DFT results

1. RhRu3B6 (P-6m2), compare: mixture: RPBE volume calculated with the RPBE functional 9.65 Å³ per atom, RPBE enthalpy of formation ΔH_f at 0 K -0.292 eV atom⁻¹
2. Li3N3Br2 (C2/m), compare: mixture: RPBE volume calculated with the RPBE functional 18.35 Å³ per atom, RPBE enthalpy of formation ΔH_f at 0 K -0.732 eV atom⁻¹
3. In2ZnPd3 (P-3m1), compare: mixture: RPBE volume calculated with the RPBE functional 17.42 Å³ per atom, RPBE enthalpy of formation ΔH_f at 0 K -0.477 eV atom⁻¹
4. CaRh2P2 (I4/mmm), compare: structure: RPBE volume calculated with the RPBE functional 16.22 Å³ per atom, RPBE enthalpy of formation ΔH_f at 0 K -0.923 eV atom⁻¹
5. breithauptite (NiSb) (P63/mmc), compare: elements: RPBE volume calculated with the RPBE functional 18.11 Å³ per atom, RPBE enthalpy of formation ΔH_f at 0 K -0.234 eV atom⁻¹ [experimental value: volume 17.28 Å³/atom (diffraction), formation enthalpy -70.61 kJ/mol, or -0.3659 eV/atom (powder, 298 K, high-temperature direct synthesis calorimetry)]
6. Cu2SrO2 (I4_1/amd), compare: mixture: RPBE volume calculated with the RPBE functional 15.85 Å³ per atom, RPBE enthalpy of formation ΔH_f at 0 K -1.271 eV atom⁻¹
7. ThC4 (C2/m), compare: mixture: RPBE volume calculated with the RPBE functional 12.41 Å³ per atom, RPBE enthalpy of formation ΔH_f at 0 K -0.029 eV atom⁻¹
8. Ag4SrAs2 (R-3m), compare: mixture: RPBE volume calculated with the RPBE functional 22.38 Å³ per atom, RPBE enthalpy of formation ΔH_f at 0 K -0.293 eV atom⁻¹
9. CrCo2O6 (C2/m), compare: mixture: RPBE volume calculated with the RPBE functional 9.83 Å³ per atom, RPBE enthalpy of formation ΔH_f at 0 K -1.090 eV atom⁻¹, maximum atomic moment m_max at the RPBE level 1.49 μB
10. SnCdCa (P-62m), compare: structure: RPBE volume calculated with the RPBE functional 28.33 Å³ per atom, RPBE enthalpy of formation ΔH_f at 0 K -0.473 eV atom⁻¹
11. LiCa2Pd2 (Immm), compare: mixture: RPBE volume calculated with the RPBE functional 22.88 Å³ per atom, RPBE enthalpy of formation ΔH_f at 0 K -0.599 eV atom⁻¹
12. LuCu3(BO3)2 (R-3), compare: mixture: RPBE volume calculated with the RPBE functional 11.83 Å³ per atom, RPBE enthalpy of formation ΔH_f at 0 K -1.665 eV atom⁻¹